DFT (PBEsol) gives elemental manganese (space group Pm$\bar{3}$n) an atomic volume of 10.4 Å³ per atom. In experiments on Mn (I-43m), the volume is 12.20 Å³/atom (diffraction).
SevenNet-0 (machine-learned potential) predicts that SrGaP$_2$O$_8$ (space group C2/m) has an atomic volume of 13.4 Å³ per atom.
DFT (PBEsol) gives Ag$_{12}$InAu$_3$ (space group Fmm2) an atomic volume of 17.0 Å³ per atom.
PET-OMat-S (machine-learned potential) predicts that beta-NaFeO2-type lithium indium disulfide has an atomic volume of 23.4 Å³ per atom. In the lab, it shows a volume of 22.43 Å³/atom (diffraction).
vdW-DF2 gives LiF$_2$H (space group R$\bar{3}$m) an atomic volume of 9.0 Å³ per atom.
DFT (PBEsol) predicts that Fe$_4$NiIn$_2$ (space group C2/m) has an atomic volume of 13.4 Å³ per atom.
r2SCAN+rVV10 gives nickel monoselenide (space group P$\bar{3}$m1) an atomic volume of 18.4 Å³ per atom. In the lab, NiSe (P63/mmc) shows a volume of 15.51 Å³/atom (diffraction).
DFT (PBEsol) predicts that Fr$_3$As (space group P6$_3$/mmc) has an atomic volume of 49.5 Å³ per atom.
r2SCAN meta-GGA predicts that Zr$_2$O (space group P4$_2$/mnm) has an atomic volume of 16.0 Å³ per atom.
HSE06 hybrid DFT predicts that silicon(IV) oxide (space group P2$_1$2$_1$2$_1$) has an atomic volume of 15.1 Å³ per atom. In experiments on it, the volume is 15.57 Å³/atom (diffraction).
DFT (PBEsol) predicts that TlNiGaF$_6$ (space group P312) has an atomic volume of 15.8 Å³ per atom.
DFT (PBEsol) gives HgSe (space group Cmc21) an atomic volume of 28.9 Å³ per atom. In the lab, HgSe (F-43m) shows a volume of 27.98 Å³/atom (diffraction).
DFT (PBEsol) predicts that Ag$_3$Cu$_2$ (space group R$\bar{3}$m) has an atomic volume of 14.7 Å³ per atom.
r2SCAN meta-GGA predicts that BaSn$_2$Te$_3$ (space group Pmc2$_1$) has an atomic volume of 36.3 Å³ per atom.
DFT (PBEsol) predicts that Y2InN (space group Cmcm) has an atomic volume of 19.8 Å³ per atom.
SevenNet-l3i5 (machine-learned potential) predicts that DyAgCu4 (space group I-4m2) has an atomic volume of 15.2 Å³ per atom.
r2SCAN meta-GGA predicts that SrCaNiZn (space group R3m) has an atomic volume of 28.9 Å³ per atom.
r2SCAN meta-GGA gives SrCo2O3 (space group Cmmm) an atomic volume of 13.0 Å³ per atom.
PET-OMat-S (machine-learned potential) predicts that Sr4O3F2 (space group C2/m) has an atomic volume of 19.5 Å³ per atom.
DFT (PBEsol) predicts that Cd$_6$SSe$_4$Te (space group C2) has an atomic volume of 28.4 Å³ per atom.
DFT (PBEsol) gives Rh$_2$Ni (space group P$\bar{3}$m1) an atomic volume of 12.6 Å³ per atom.
MACE-MPA-0 (machine-learned potential) predicts that Sc$_4$Mn$_4$Pb$_3$Si (space group I4mm) has an atomic volume of 19.8 Å³ per atom.
DFT (PBEsol) gives YGa (space group Cmcm) an atomic volume of 23.2 Å³ per atom. Experimentally, it has a volume of 23.79 Å³/atom (diffraction).
HISS gives HfPt6Al (space group P4/mmm) an atomic volume of 15.2 Å³ per atom.